Calculated properties

According to r2SCAN+rVV10, Al4SiC4 [Pnma] has a volume of 11.1 Å³/atom. As measured, Al4SiC4 (P63mc) has a volume of 11.20 Å³/atom (298 K, diffraction).